DFT results

Formula, Space group, Case, Theory, Remark, Highest optical phonon frequency at Γ [cm⁻¹], expt.
WMoN, P4/nmm, -, DFT-PBEsol, without LO-TO splitting, 594, -
NiSi, P63/mmc, -, PET-OMat-S (machine-learned potential), without LO-TO splitting, 345, "NiSi (Pnma): highest zone-centre phonon = 398 cm⁻¹ (film, Raman scattering at room temperature)"
ordered AuGaTe1.5Se0.5, C2, -1.2% biaxial strain in the (001) plane, DFT-PBEsol, without LO-TO splitting, 219, -
Cu2Ga2SO3, Cm, -, DFT-PBEsol, without LO-TO splitting, 606, -
Ca2ZnO3, P-3m1, -, DFT-PBEsol, without LO-TO splitting, 517, -
MgCrO2, P4/mmm, -, DFT-r2SCAN, not the ground state; without LO-TO splitting, 481, -
AlB5N6, P3m1, at 10 GPa, DFT-r2SCAN, without LO-TO splitting, 1298, -
TiCuIn, P63/mmc, -, DFT-r2SCAN, without LO-TO splitting, 241, -
YPb2NbO6, C2/m, -, DFT-PBEsol, without LO-TO splitting, 760, -
YIr2Sn, I4/mmm, -, DFT-r2SCAN, without LO-TO splitting, 227, -
PbHg4Se2Te3, R3m, -, DFT-PBEsol, without LO-TO splitting, 155, -
Al2N, R-3m, -, rVV10, without LO-TO splitting, 569, -